LDA predicts that a nanosheet of Sn3O4 in P21/c (number of layers: 2) has an electron affinity χ of 3.18 eV.
GGA-PBEsol gives a cobalt-for-palladium substitution (site 4 of 5) in Pd12Zr3Sc in P4/mmm (sublattice concentration 1/24) a near-Fermi-level density of states (DOS, window half-width ≈ 0.4 eV) of 0.279 states/eV per atom, a spin polarization near E_F of -29.54 %, a net magnetic moment of the simulation cell (spin only) of 0.645 μ_B and a maximum local spin moment of 0.737 μ_B.
GGA-PBEsol predicts that Cu3Au-type Cu3Pd has a near-Fermi-level density of states (DOS, window half-width ≈ 0.2 eV) of 0.386 states/eV per atom and a mean Fermi velocity ⟨v_F⟩ of 6.897 10⁵ m/s.
HSE06 predicts that ZrMgN2 in I41/amd has a unit-cell edge length a of 4.440 angstrom, a c-axis lattice parameter of 9.201 angstrom, a crystal density of 5.256 g/cm3, a ⟨d_NN⟩ of 2.206 angstrom and a shortest interatomic distance d_min of 2.201 angstrom.
GGA-PBEsol predicts that Ni4Cr(001) surface in I4/m (t_film = 3.4 Å) has a magnetization M of 0.47 μ_B/atom.
LDA predicts that a nanosheet of ordered NiSe0.5S1.5 in P-3m1 (number of layers: 2) has a near-Fermi-level density of states (DOS, window half-width ≈ 0.2 eV) of 0.425 states/eV per atom.
r²SCAN predicts that In3AuTi4(110) surface in P4/mmm (t_film = 4.2 Å) has a near-Fermi-level density of states (DOS, window half-width ≈ 0.2 eV) of 1.709 states/eV per atom.
r²SCAN+rVV10 gives the (11-20) surface of ZnHfN2 in P3m1 (9.7 Å film) an E_vac − E_VBM of 4.56 eV.
HLE17 predicts that Sn2SbTe4 in Fdd2 has a calculated band gap of 0.00 eV.
WC gives ordered InAs0.2Sb0.8(100) surface in I-4 (t_film = 5.1 Å) an E_vac − E_VBM of 4.36 eV.
HSE06 gives a lithium-for-magnesium substitution in ordered Rb0.5Na0.5MgBi in P4mm (sublattice concentration 1/8) (remark: doubtful) a net magnetic moment of the simulation cell (spin only) of 0.000 μ_B and a maximum local spin moment of 0.000 μ_B.
v2-sregTM gives GaAu3Sr in P4/nmm a R at 589 nm of 65.21 %, an index of refraction at 589 nm of 1.948, an optical constant k at λ = 589 nm of 3.703, an index of refraction at 193 nm of 1.198 and an optical constant k at λ = 193 nm of 1.517.
MN12-SX gives B20 RuSi a calculated largest E_g near the Fermi energy of 1.013 eV and a calculated E_LUMO − E_HOMO of 1.013 eV. Experimentally, it has a band gap of 0.31 eV (activated resistivity).
GGA-PBEsol predicts that AgCu3Au4Sn4 in C2/m (remark: without LO-TO splitting) has a highest optical phonon frequency at Γ of 192 cm-1.
MS-B86bl gives NiMgSi(110) surface in Pnma (t_film = 10.1 Å) a near-Fermi-level density of states (DOS, window half-width ≈ 0.2 eV) of 0.456 states/eV per atom.
BEEF-vdW predicts that Sn substituting for Al (site 2 of 2) in Ti4CuAl3 in P4/mmm (1 in 12) has a near-Fermi-level density of states (DOS, window half-width ≈ 0.4 eV) of 0.892 states/eV per atom.
r²SCAN gives the (110) surface of MgHf2Zr in P4mm (8.8 Å film) a WF of 3.75 eV.
r²SCAN+rVV10 predicts that SrPtCuGa2 in Cmme has a near-Fermi-level density of states (DOS, window half-width ≈ 0.4 eV) of 0.436 states/eV per atom.
GGA-PBEsol gives Zn3CaGe2 in C2/m a near-Fermi-level density of states (DOS, window half-width ≈ 0.4 eV) of 0.247 states/eV per atom, a polycrystalline shear modulus in the Voigt-Reuss-Hill approximation of 17.76 GPa, a Hill Young's modulus E_H of 48.73 GPa, a Hill-averaged Poisson ratio of 0.372, a speed of sound (longitudinal, polycrystalline) of 3.876 km s⁻¹ and a speed of sound (shear waves, polycrystal) of 1.752 km s⁻¹.
r²SCAN predicts that a neutral silver-on-antimony antisite in SnAg2SbTe4 in P2/m (32-atom supercell) has an average outward relaxation of the first-neighbor shell around the defect of -0.012 angstrom and a largest displacement magnitude among host-lattice atoms of 0.147 angstrom.
r²SCAN predicts that AlGa3Sc2N6(100) surface in C2/m (t_film = 4.5 Å) has an E_surf of 2.46 J/m2.
r²SCAN predicts that Hg6CdTe7 in R3m has a calculated E_LUMO − E_HOMO of 0.000 eV.
HSE06+D3(BJ) gives Nb2WS5Se in Cm a calculated band gap of 0.00 eV.
r²SCAN predicts that a tungsten-for-chromium substitution (site 1 of 2) in Cr2BiAgO8 in I-4 (sublattice concentration 1/8) (remark: doubtful) has a substitution energy E_sub of -2.04 eV.
GGA-PBEsol gives IrGe2 in C2/m (remark: doubtful) a near-Fermi-level density of states (DOS, window half-width ≈ 0.4 eV) of 0.344 states/eV per atom.
r²SCAN gives Ni4PtMn3 in C2/m a V/N of 12.5 Å³/atom.
HSE06 predicts that Ta2Si3C5 in Cm has a calculated band gap of 0.00 eV.
HSE06 gives the (110) surface of PtAu5Ag4 in P4/mmm (8.1 Å film) a calculated band gap of 0.00 eV.
PET-OMAD-S (machine-learned potential) gives Al5Ag in P-3m1 a V/N of 16.2 Å³/atom.
r²SCAN+rVV10 gives a manganese-for-tin substitution in Sn6SiO8 in F-43m (with 8.33% manganese) a net magnetic moment of the simulation cell (spin only) of 5 μ_B and a maximum local spin moment of 3.935 μ_B.
r²SCAN predicts that Cr2La2CSi2(100) surface in I4/mmm (t_film = 4.0 Å) has a WF of 3.15 eV.
GGA-PBEsol gives InAl4As3Sb2 in C2 a V/N of 26.2 Å³/atom.